DFT results

HgZnSeTe (P1); hybrid DFT (HSE06); calculated max. energy gap near E_F 0.801 eV; calculated E_LUMO − E_HOMO 0.801 eV
InSr₂SbO₆ (C2/m), P atom occupying an O lattice site (3-fold site), substituted fraction x = 1/18; DFT (PBEsol) (remark: doubtful); calculated max. energy gap near E_F 0.445 eV [lab value: undoped InSr2SbO6 (P21/c): band gap = 4.2 eV (powder, diffuse reflectance)]
wurtzite-derived Zn₂PN₃, As atom occupying a N lattice site (next to 1 P), substituted fraction x = 1/18; hybrid DFT (HSE06); calculated max. energy gap near E_F 2.986 eV; calculated E_LUMO − E_HOMO 2.986 eV [lab value: undoped Zn2PN3 (Cmc21): band gap = 3.8 eV (powder, 295 K, diffuse reflectance)]
Sc6AlN7 (R-3); hybrid DFT (HSE06); calculated max. energy gap near E_F 1.208 eV; calculated E_LUMO − E_HOMO 1.208 eV
HfK₂TeO₆ (Fm3̄m); hybrid DFT (HSE06); calculated max. energy gap near E_F 4.365 eV; calculated E_LUMO − E_HOMO 4.365 eV
CaGe₂O₅ (Pbam); hybrid DFT (HSE06); calculated max. energy gap near E_F 4.889 eV; calculated E_LUMO − E_HOMO 4.889 eV
HgCd₇S₂Se₆ (P3m1); GAM; calculated max. energy gap near E_F 0.727 eV; calculated E_LUMO − E_HOMO 0.727 eV
Zn₂GeSi₂O₈ (C2/m), Sb atom occupying a Si lattice site, 16.7% Sb-doped; RS-DDH (remark: doubtful); calculated max. energy gap near E_F 2.355 eV
SiO₂ (P2₁/c); r²SCAN0; calculated max. energy gap near E_F 8.747 eV; calculated E_LUMO − E_HOMO 8.747 eV [lab value: SiO2 (phase not stated): band gap = 8.6 eV (bulk)]
Na4AgI5 (R-3m), Li substituting for Na (site 1 of 2), 1 in 16; hybrid DFT (HSE06); calculated max. energy gap near E_F 3.719 eV; calculated E_LUMO − E_HOMO 3.719 eV
Hf₄S₂Se₅Te (Pm); HISS (remark: doubtful); calculated max. energy gap near E_F 0.719 eV; calculated E_LUMO − E_HOMO 0.719 eV
Ga₂In₄PAs₅ (P1), Hg atom occupying an In lattice site (site 1 of 4), substituted fraction x = 1/12; hybrid DFT (HSE06); calculated max. energy gap near E_F 0.436 eV; calculated E_LUMO − E_HOMO 0.000 eV
lithium niobate-type TiMgO₃, W atom occupying a Ti lattice site, substituted fraction x = 1/8; hybrid DFT (HSE06); calculated max. energy gap near E_F 3.482 eV; calculated E_LUMO − E_HOMO 1.023 eV; total spin moment m_s of the cell 2 Bohr magnetons; largest on-site spin moment 1.406 Bohr magnetons [lab value: undoped TiMgO3 (R-3): band gap = 3.7 eV (298 K)]
Al₂CS (P4̄m2), In atom occupying an Al lattice site, substituted fraction x = 1/16; hybrid DFT (HSE06); calculated max. energy gap near E_F 1.222 eV; calculated E_LUMO − E_HOMO 1.222 eV
Ta₂O₅ (Cmmm), neutral C in an interstitial position, 28 atoms per supercell; hybrid DFT (HSE06); calculated max. energy gap near E_F 3.063 eV; calculated E_LUMO − E_HOMO 3.063 eV [lab value: undoped Ta2O5 (Amm2): band gap = 4.0 eV (powder, diffuse reflectance)]
Ga₇P₂Sb₅ (Cm); B3LYP; calculated max. energy gap near E_F 0.368 eV; calculated E_LUMO − E_HOMO 0.368 eV
Al₂InSc₃N₆ (Pm), Ga atom occupying an Al lattice site (site 2 of 2), substituted fraction x = 1/8; DD-RSH-CAM; calculated max. energy gap near E_F 2.753 eV; calculated E_LUMO − E_HOMO 2.753 eV
K2MoO2S2 (C2/c), neutral Mo interstitial, 28-atom cell; r²SCAN+D3(BJ); calculated max. energy gap near E_F 0.793 eV; calculated E_LUMO − E_HOMO 0.793 eV
Cd₄AsSe₂I (I4̄2m), Te atom occupying a Se lattice site, substituted fraction x = 1/8; DSH; calculated max. energy gap near E_F 1.566 eV; calculated E_LUMO − E_HOMO 1.566 eV
Sr₂As (I4/mmm); PBEsol0 (remark: doubtful); calculated max. energy gap near E_F 0.544 eV; calculated E_LUMO − E_HOMO 0.544 eV
Sn₅Pt₅Nb₄ (I4̄), neutral Nb on the Sn site (4-fold site), 28 atoms per supercell; hybrid DFT (HSE06); calculated max. energy gap near E_F 0.719 eV; calculated E_LUMO − E_HOMO 0.719 eV; total spin moment m_s of the cell 1 Bohr magnetons; largest on-site spin moment 0.429 Bohr magnetons
Zn₃Cd₃S₄Se₂ (P4̄m2), neutral Se vacancy, 24 atoms per supercell; hybrid DFT (HSE06); calculated max. energy gap near E_F 1.948 eV; calculated E_LUMO − E_HOMO 1.948 eV
NaHSe (Ama2); DSH; calculated max. energy gap near E_F 5.484 eV; calculated E_LUMO − E_HOMO 5.484 eV
GaS (R-3m), Hf substituting for Ga, 1 in 14; AK13; calculated max. energy gap near E_F 1.725 eV; calculated E_LUMO − E_HOMO 0.000 eV [lab value: GaS (3-layer polytype, R-3m): band gap = 2.55 eV (film, room-temperature photoluminescence)]
Mg2Cd2HgTe5 (Cm), I substituting for Te (next to 2 Hg and 2 Mg), 1 in 15; hybrid DFT (HSE06); calculated max. energy gap near E_F 1.683 eV; calculated E_LUMO − E_HOMO 0.000 eV
RhF₃ (Fd3̄m), O atom occupying a F lattice site, 4.17% O-doped; RS-DDH; calculated max. energy gap near E_F 3.488 eV; calculated E_LUMO − E_HOMO 3.488 eV; total spin moment m_s of the cell 1 Bohr magnetons; largest on-site spin moment 0.578 Bohr magnetons
CrCoLi₂O₄ (P2/m), Ni atom occupying a Co lattice site, substituted fraction x = 1/8; HSEsol (remark: doubtful); calculated max. energy gap near E_F 2.139 eV
Zn₃MgSSe₃ (P3m1), neutral Zn vacancy (next to 4 Se), 32 atoms per supercell; hybrid DFT (HSE06); calculated max. energy gap near E_F 2.542 eV; calculated E_LUMO − E_HOMO 0.000 eV
V₂NbTaO₁₀ (P1), neutral O vacancy (site 1 of 10), 28 atoms per supercell; hybrid DFT (HSE06); calculated max. energy gap near E_F 2.291 eV; calculated E_LUMO − E_HOMO 2.291 eV; total spin moment m_s of the cell 2 Bohr magnetons; largest on-site spin moment 0.798 Bohr magnetons
GaLiAs₂O₇ (C2), neutral Ga self-interstitial, 33 atoms per supercell; DFT (PBEsol); calculated max. energy gap near E_F 2.011 eV; calculated E_LUMO − E_HOMO 0.000 eV
beta-Y2Si2O7 (C2/m), Fe substituting for Si, 1 in 6; r²SCAN+rVV10 (remark: doubtful); calculated max. energy gap near E_F 1.356 eV
Al₄SrBaO₈ (Imm2); hybrid DFT (HSE06); calculated max. energy gap near E_F 6.141 eV; calculated E_LUMO − E_HOMO 6.141 eV